Simulation summary

[HSE06] C₄Nb₂TiW (Cm): computed band-gap energy = 0.00 eV
[HSE06] O₄TeZn (P2/c), +3.6% biaxial strain in the (010) plane, other dimensions held: computed band-gap energy = 2.53 eV
[HSE06] Br₄Pd (I4₁md) (remark: doubtful: it relaxed to a cell whose proportions differ from the given one's by over 8%): computed band-gap energy = 0.24 eV
[vdW-DF3-opt2] KNa₂Sc₃Se₆ (Cm): computed band-gap energy = 1.40 eV
[HSE06] NbMnTe4 (P2/m): computed band-gap energy = 0.00 eV
[HSE06] Mg6SSe2Te3 (Pm), +2.4% biaxial strain in the (100) plane, other dimensions held: computed band-gap energy = 2.72 eV
[HSE06] Cl₆InMgTl (P312): computed band-gap energy = 4.61 eV
[HSE06] Na₂O₄Se (I4̄2m), on the lattice of Na2TeO4: computed band-gap energy = 5.63 eV
[HSE06] As₂Ga₅P₂Sb (R3m), at 6 GPa: computed band-gap energy = 0.79 eV
[HSE06] BC₂In₂ (I4/mmm): computed band-gap energy = 0.00 eV
[MS-B86bl] AuMg₅ (P6̄2m): computed band-gap energy = 0.00 eV
[GAM] CdPSeTl (R3m) (remark: doubtful: the gap is so narrow that the bands may be crossed or inverted): computed band-gap energy = 0.05 eV
[r2SCAN+D3(BJ)-ATM+SOC] AgCuInPd (P4mm): computed band-gap energy = 0.00 eV
[HSE12] Au₂BaGaMg (I4̄m2): computed band-gap energy = 0.00 eV
[rVV10] Br₂HLa (R3m): computed band-gap energy = 3.51 eV
[r2SCAN0] As₆BGa₄In (P3m1), on the lattice of InGa4BP6: computed band-gap energy = 1.11 eV
[HSE06] AgCd₂InS₂Se₂ (Fmm2): computed band-gap energy = 1.47 eV
[HSE06] As₄Ga₃In₂Sb (R3m): computed band-gap energy = 0.00 eV
[AM05] Al₃PSb₂ (I4̄m2): computed band-gap energy = 0.82 eV
[DD-r2SCANH+SOC] Ca2La2Ag2SeS5 (Cm): computed band-gap energy = 2.12 eV
[PBEsol] BiS₄Tl₂Y (P2/m): computed band-gap energy = 0.57 eV
[LAK] AlGa₂N₂P (P3m1), -1% biaxial strain in the (11-20) plane: computed band-gap energy = 0.00 eV
[Hartree-Fock] In₄O₉Sr₃ (R3): computed band-gap energy = 11.22 eV
[PBEsol] ordered Ga₀.₆Al₀.₄Sb (C2): computed band-gap energy = 0.59 eV [experimental value: Ga0.6Al0.4Sb (alloy, F-43m): band gap = 1.16 eV (300 K, cast ingot, p-type 8.6e17 to 2.8e18 cm-3, optical)]
[PBEsol] In3AlS6 (R3): computed band-gap energy = 0.93 eV
[WC] LaZn2P2 (I4/mmm), on the lattice of LaCu2P2: computed band-gap energy = 0.00 eV
[LDA] Cl₆KPb₂Tl (R3), +1% biaxial strain in the (10-10) plane: computed band-gap energy = 3.17 eV
[HSE12] ZrAuAl (F-43m), -1% biaxial strain in the (001) plane: computed band-gap energy = 0.92 eV
[sX-LDA] BaLaSi₂Zn₂ (P3̄m1), -1% biaxial strain in the (0001) plane: computed band-gap energy = 0.00 eV
[TASK] BiBr₆CsSr (P312), +1.6% biaxial strain in the (11-20) plane, other dimensions held: computed band-gap energy = 4.86 eV
[HSE06] P₂W (Immm), on the lattice of TaP2: computed band-gap energy = 0.00 eV [experimental value: unstrained P2W (Cmc21): band gap = 0 eV (a metal, no gap)]
[r2SCAN-L] Zr2O (P-31m): computed band-gap energy = 0.00 eV